Simulation summary

With PBEsol, we obtain for SnPbPCl [R3m, rhombohedral] a V/N of 26.1 Å^3/atom.
Calculations on PbTiBa2O6 [Amm2, orthorhombic] ((001) plane strained biaxially by +3%, remaining dimensions unchanged) with r2SCAN (remark: doubtful) yield a directional harmonic mean hole mass ⟨1/m_h*⟩⁻¹ of 1.360 m_e and a strain energy of 23.10 meV per atom.
Calculations on AlGaAsSb [R3m, rhombohedral] with r2SCAN yield a lowest zone-centre optic mode frequency (negative when imaginary) of 63.38 cm^-1.
Measurements on InCuSe2 (I-42d) at ambient pressure find a volume of 24.30 Å³/atom (293 K, diffraction). With PBE, we obtain for InCuSe2 [P-4m2, tetragonal] (at 2 GPa) a V/N of 24.6 Å^3/atom.
Experimentally, Li8SiO6 (P63cm) has a volume of 9.03 Å³/atom (diffraction). With rigid-ion Morse (force field), we obtain for Li8SiO6 [P6_3cm, hexagonal] a V/N of 9.3 Å^3/atom.
With MACE-MPA-0 (machine-learned potential), we obtain for HfSrBaGeO6 [F-43m, cubic] a lowest zone-centre optic mode frequency (negative when imaginary) of 70.70 cm^-1.
With PBE, we obtain for GeSi2N4 [Pm, monoclinic] (at 10 GPa) a static relative permittivity of 8.8.
With PBE, we obtain for MnRbCsCl4 [I4mm, tetragonal] ((110)-layered antiferromagnetic order) a largest local magnetic moment (spin contribution) of 4.390 μB and an energy relative to the FM-initialized state of -67.46 meV per Mn atom.
Calculations on NbSn2VS8 [P2/m, monoclinic] with PBE+D3(BJ) yield a unit-cell edge length a of 6.066 angstrom, a unit-cell parameter b of 3.509 angstrom, a unit-cell edge length c of 11.38 angstrom, a ρ_calc of 4.373 g/cm³, a nearest-neighbor distance averaged over all atoms of 2.489 angstrom and a lattice angle β of the conventional cell of 90.05 deg.
Measurements on V2Zn2O7 (C2/m) at ambient pressure find a volume of 12.71 Å³/atom (diffraction). Calculations on thortveitite-type V2Zn2O7 (at 6 GPa) with PET-OMAD-S (machine-learned potential) yield a V/N of 11.4 Å^3/atom.
When unstrained Li3N (P6/mmm) is measured, the band gap is 2.2 eV (300 K). Calculations on α-Li3N (uniaxial ε_[0001] = +1%, ε_⊥ = 0) with HSE06@PBE yield a calculated band gap of 2.03 eV.
Calculations on P-WCu2S4 ((001) plane strained biaxially by +3%, remaining dimensions unchanged) with PBE+D3(BJ) yield a nearest-neighbor distance averaged over all atoms of 2.271 angstrom, a minimum first-shell coordination distance d_min of W of 2.245 angstrom and a longest center-to-vertex distance in the W coordination polyhedron of 2.245 angstrom.
Calculations on a 2D sheet of B2PN (-1.5% equibiaxial in-plane strain) with HSE03 yield a calculated band gap of 2.36 eV.
In the lab, NbLiO3 (R3c) shows a band gap of 4.09 eV (UV absorption edge). Calculations on paraelectric NbLiO3 with HSE06@PBE yield a calculated band gap of 4.55 eV.
As measured, MgV2O6 (C2/m) has a volume of 11.28 Å³/atom (diffraction). Calculations on MgV2O6 [C2/m] with PET-MAD-S 1.6 (machine-learned potential) yield a V/N of 13.3 Å^3/atom.
Calculations on cubic double perovskite NbYBa2O6 with PET-OMat-S (machine-learned potential) yield a lowest zone-centre optic mode frequency (negative when imaginary) of -77.22 cm^-1.
In experiments on Ga2CdS4 (I-4), the volume is 22.37 Å³/atom (diffraction). With LDA, we obtain for Ga2CdS4 [Fd-3m, cubic] a V/N of 19.4 Å^3/atom.
With PET-OMat-S (machine-learned potential), we obtain for TiNb2Hf2C5 [I4mm, tetragonal] (at 2 GPa) a V/N of 11.5 Å^3/atom.
With r2SCAN, we obtain for MoTiNb2O8 [Cm, monoclinic] (remark: not the ground state) a net magnetization of 0.25 μB per atom.
With GW (G0W0 from PBE), we obtain for CdRbF3 [Pm-3m, cubic] a calculated band gap of 5.96 eV.
Calculations on GaB3P4 [P-43m] with PET-OMAD-S (machine-learned potential) yield a V/N of 13.5 Å^3/atom.
Calculations on IrVO4 [I4_1md, tetragonal] with r2SCAN yield a net magnetization of 0.31 μB per atom.
Calculations on Li4Cl3Br [Cmmm, orthorhombic] with revPBE yield a bulk modulus K of 26 GPa.
With PBE, we obtain for ZnCdS2 [Pmn2_1, orthorhombic] a lowest zone-centre optic mode frequency (negative when imaginary) of 45.31 cm^-1, a ⟨ε_∞⟩ of 6.022 and an isotropically averaged refractive index n(λ → ∞) of 2.454.
With MACE-MPA-0+D3(BJ) (machine-learned potential), we obtain for beta-InSe [P6_3/mmc, hexagonal] (under biaxial strain of +1.5% in the (0001) plane) a strain energy of 3.511 meV per atom and a mean in-plane stress σ_∥ (positive = tensile) of 1.191 GPa.
Calculations on TaAlSr2O6 [P4/mmm, tetragonal] with HSE06@PBE yield a calculated band gap of 2.97 eV.
With PBEsol, we obtain for MoHfN2 [P-3m1, trigonal] (under biaxial strain of -1% in the (0001) plane) (remark: doubtful) a density of electronic states g(E) within roughly 0.2 eV on either side of the Fermi level of 0.236 states/eV per atom.
Calculations on GaInCu2Se4 [I-4, tetragonal] with LDA yield a V/N of 22.7 Å^3/atom.
With PBEsol, we obtain for ScTaNO [P-6m2] a ρ_calc of 9.889 g/cm³, a nearest-neighbor distance averaged over all atoms of 2.200 angstrom, a unit-cell edge length a of 3.029 angstrom, a unit-cell edge length c of 10.81 angstrom and a mean N-site bond distance (CN = 6) of 2.181 angstrom.
Calculations on Ca2TiSbO6 [P4/mmm] with PBE yield a V/N of 12.9 Å^3/atom.
Calculations on SrCaTi2O6 [Cmcm] (-1% biaxial strain in the (001) plane) with PW91 (remark: doubtful) yield a CBM effective mass of 0.68 m_e.
With r2SCAN+D3(BJ)-ATM, we obtain for GaAlIn2Sb3As [Cm, monoclinic] a V/N of 30.0 Å^3/atom.